C15 Co2Sc | B3LYP | spin moment of Sc: 0.41 μB | spin moment of Co: 1.85 μB
Ga2BaGe2O8 (space group P2_1/c, monoclinic) | r²SCAN+rVV10 | lattice constant a: 8.829 Å | lattice constant b: 9.895 Å | lattice constant c: 9.198 Å | cell angle β: 90.21 degrees
Li3BO3 (space group P21/c) | HSE06+D3 | formation energy: -2.42 eV per atom
zinc-blende GaN (space group F-43m) | r²SCANh | lattice constant a: 4.486 Å [measured: a = 4.5 Å (cubic)]
LiCuVO4 (space group Imma) | GGA-PBE | electronic permittivity: 6.58
zinc-blende GaP (space group F-43m, cubic) | r²SCAN (remark: of the electrons alone, at long wavelengths) | refractive index: 3.03 [measured: refractive index 3.37 (sphalerite)]
Sr2Si5N8 (space group Pmn2_1, orthorhombic), r2SCAN-optimized structure | G0W0 from HSE06 | calculated band gap: 5.41 eV [measured: optical gap 4.4 eV (approximate, reflection spectrum)]
fluorite ThO2 | revPBE | lattice constant a: 5.641 Å [measured: a = 5.59 Å (cubic)]
β-RuP4 (space group P-1), on the r2SCAN structure | G0W0 from HSE06 | calculated least direct gap: 2.03 eV [measured: band gap 0.64 eV (h, triclinic, powder, 400 to 550 K, thermal gap, twice the resistivity activation energy, resistivity vs temperature)]
Cu2Cs3I5 (space group Pnma, orthorhombic), geometry: r2SCAN-rVV10 | TASK | calculated least direct gap: 4.03 eV [measured: band gap 3.8 eV (single crystal)]
Cr2HgS4 (space group Fd-3m, cubic) | r²SCAN | volume: 19.5 Å³ per atom
AuCl3 (space group P21/c) | r²SCAN+D3 | volume: 26.2 Å³ per atom [measured: volume 26.81 Å³/atom (diffraction)]